rock-salt sodium bromide, +1% biaxial strain in the (111) plane | PBEsol+D3(BJ) | average volume per atom 24.7 Å³/atom [experiment: unstrained NaBr (Fm-3m): volume = 26.65 Å³/atom (305 K, diffraction)]
TaNbC2 (P-6m2) | PET-MAD-S 1.6 (machine-learned potential) | Hill-averaged shear modulus GH 108.4 GPa | Young's modulus (Voigt–Reuss–Hill average) 283.5 GPa | C11 363.0 GPa | C12 258.6 GPa | C13 68.54 GPa | C33 700.3 GPa
ZnIn2 (Fm-3m), on the lattice of AuIn2 | r2SCAN | electron-phonon resistivity at 300 K 9.0 μΩ-cm
fluorite-type CoSi2 (Fm-3m), +1.5% uniaxial strain along [001], other dimensions held | r2SCAN | lowest Γ-point phonon frequency excluding acoustic modes (imaginary reported as negative) 319.1 cm-1 | ρph(300 K) in the ab plane 9.557 μΩ-cm | ρph(300 K) along c 9.222 μΩ-cm | EPC constant λ 0.397 | electron mean free path λ (300 K) 10.60 nm [experiment: unstrained CoSi2 (Fm-3m): resistivity = 24 μΩ cm; unstrained CoSi2 (fluorite, Fm-3m): resistivity = 15 μΩ cm (298 K, approximate)]
GaInSb2 (C222) | MS2 | D(E) averaged from about 0.2 eV below to about 0.2 eV above EF 0.375 states/eV per atom | mean Fermi velocity ⟨vF⟩ 11.01 10⁵ m/s
TiAgIr2 (P4/mmm) | r2SCAN | lowest Γ-point phonon frequency excluding acoustic modes (imaginary reported as negative) 91.09 cm-1
Zr2TiB6 (R-3m) | PET-OMAD-S (machine-learned potential) | Hill-averaged shear modulus GH 211.9 GPa | Young's modulus (Voigt–Reuss–Hill average) 485.4 GPa | highest zone-center phonon frequency of the computed cell 809.4 cm-1 | energy of mixing ΔE_mix (reference states: TiB2 and ZrB2, both in space group P6/mmm) 33.28 meV/atom | ν (Hill average) 0.145 | longitudinal sound speed in the polycrystalline material 9.468 km s⁻¹
YAlN2 (P3m1), -1% biaxial strain in the (0001) plane | GW (G0W0 from PBEsol) | theoretical energy band gap 2.69 eV
ScAu2 (I4/mmm) | PBEsol | D(E) averaged from about 0.2 eV below to about 0.2 eV above EF 0.354 states/eV per atom | mean Fermi velocity ⟨vF⟩ 5.749 10⁵ m/s | Hill-averaged shear modulus GH 54.07 GPa | Young's modulus (Voigt–Reuss–Hill average) 143.7 GPa | C11 168.2 GPa | C12 131.6 GPa
Li2PtGa (F-43m), on the lattice of Li2PtAl | PBEsol | D(E) averaged from about 0.2 eV below to about 0.2 eV above EF 0.336 states/eV per atom | mean Fermi velocity ⟨vF⟩ 8.743 10⁵ m/s
germanium carbide (GeC) (R-3m), +2.4% uniaxial strain along [0001] | HSE06@PBE | theoretical energy band gap 0.95 eV
AlBN2 (P3m1), -0.75% uniaxial strain along [1-100] | r2SCAN | hole eff. mass (directional harmonic avg.) 0.807 m₀
Al2SeS (R3m) | PBEsol+D3(BJ) | average volume per atom 21.9 Å³/atom
WMoC (P3m1) | PBEsol | θD from the mean sound velocity 507.4 K
MoTiC2 (R-3m) | PET-MAD-S 1.6 (machine-learned potential) | average volume per atom 10.2 Å³/atom
Na4Br3Cl (Pm-3m) | PBEsol | effective mass of electrons 0.33 m₀
In3GaN4 (R-3m) | WC | theoretical direct band gap 0.307 eV
nickel monoiodide (NiI) (Fm-3m) | PBE | D(E) averaged from about 0.2 eV below to about 0.2 eV above EF 0.839 states/eV per atom | mean Fermi velocity ⟨vF⟩ 5.496 10⁵ m/s | polarization-averaged intraband plasma energy 6.165 eV | bulk resistivity × MFP, directional mean 8.148 10⁻¹⁶ Ω m²
Na4Cl3F (Pm-3m) | PBE+D3(BJ) (remark: doubtful: the cell and its end members may not have kept one structure) | energy of mixing ΔE_mix (reference states: NaCl and NaF, both in space group Fm-3m) 82.79 meV/atom
ZrTiNb2N4 (I-4m2) | PBEsol | average volume per atom 10.6 Å³/atom
Mo3NbN4 (P4/mmm) | r2SCAN+D3(BJ)-ATM | average volume per atom 10.2 Å³/atom
Al4SbP3 (P-43m) | PET-OMAD-S (machine-learned potential) | K0 72 GPa
Ti2PtAl (P4/mmm) | MACE-MPA-0 (machine-learned potential) (remark: doubtful: the cell is unstable against strain in DFT) | C11 116.7 GPa | C12 148.3 GPa | C13 107.6 GPa | C33 202.3 GPa | C44 62.75 GPa
ZrTa2C3 (P-3m1) | PBEsol | ρph(300 K) in the ab plane 17.62 μΩ-cm | ρph(300 K) along c 16.26 μΩ-cm | EPC constant λ 0.582 | electron mean free path λ (300 K) 6.063 nm
AlTaCN (P3m1) | PBEsol | K0 200 GPa
GaAlP2 (P3m1) | RPBE (remark: without LO-TO splitting) | highest Γ-point phonon frequency 416 cm-1
HfNiGe (F-43m), on the lattice of TiNiGe | PBEsol0 | net spin moment 0.00 μB per atom
TiNi2B (Fm-3m) | PBEsol | D(E) averaged from about 0.2 eV below to about 0.2 eV above EF 0.718 states/eV per atom | mean Fermi velocity ⟨vF⟩ 2.567 10⁵ m/s
Sc2InN3 (I4/mmm), +2.4% uniaxial strain along [001] | PET-OMAD-S (machine-learned potential) | average volume per atom 11.8 Å³/atom
NaNCO (R3m), +1.5% biaxial strain in the (0001) plane, other dimensions held | r2SCAN | effective mass of electrons 0.64 m₀
zinc-blende ZnS (F-43m) | GLLB-SC | theoretical direct band gap 3.767 eV [experiment: band gap = 3.7 eV (sphalerite, 0 K)]
fluorite-type silica (Fm-3m) | non-SCC DFTB (tight binding) | average volume per atom 7.5 Å³/atom [experiment: SiO2 (P3221): volume = 12.54 Å³/atom (diffraction)]